GeSn2N4 [I-42d]
functional: PBE
lowest optical phonon frequency at Γ (imaginary shown as negative): 84.17 cm⁻¹

Fe2BiLaO6 [R3, #146]
functional: PBE
calculated E_gap: 0.8 eV
measured: Fe2BiLaO6 (orthorhombic perovskite, Pnma): band gap = 2.17 eV (ceramic, UV-Vis-NIR diffuse reflectance)

MgIn2S4 [Fd-3m]
functional: PET-MAD-S 1.6 (machine-learned potential)
ΔE_f: -1.1 eV per atom

Hg6SeTe5 [P3m1]
functional: LDA
volume: 33 Å3/atom

SnZnPAs [I212121, #24]
functional: MACE-MPA-0 (machine-learned potential)
isotropic shear modulus μ (Hill approximation): 28.73 GPa
polycrystalline Young's modulus (Hill): 75.30 GPa

ordered InAs0.5Sb0.5 [P-4m2, #115], constrained to the In2PSb lattice
functional: PET-OMAD-S (machine-learned potential)
lowest optical phonon frequency at Γ (imaginary shown as negative): 37.32 cm⁻¹

Ga2CaAs2 [R-3m, #166]
functional: PET-OMat-S (machine-learned potential)
volume: 24 Å3/atom

In2ScYN4 [Pmm2, #25], [100] axis strained uniaxially by +0.8%
functional: PBE
electron effective mass m*: 0.19 m₀

Li4PCl [R-3m, #166], ε_biax = +2% in the (0001) plane, all other strains zero
functional: revPBE+D3(BJ)
calculated smallest valence-to-conduction band gap at the same k-point: 0.971 eV

NiY6I10 [P-1, #2], [001] axis strained uniaxially by -0.75%
functional: PET-OMat-S (machine-learned potential)
energy relative to the unstrained structure: 0.186 meV per atom
axial stress under uniaxial loading (tensile positive): -0.222 GPa

GdCu [Pm-3m]
functional: PBEsol
magnetization M: 3.6 Bohr magnetons per atom

perovskite cadmium metastannate
functional: revTPSS
remark: doubtful: it includes the strain energy of another functional's geometry
ΔE_f: -1.5 eV per atom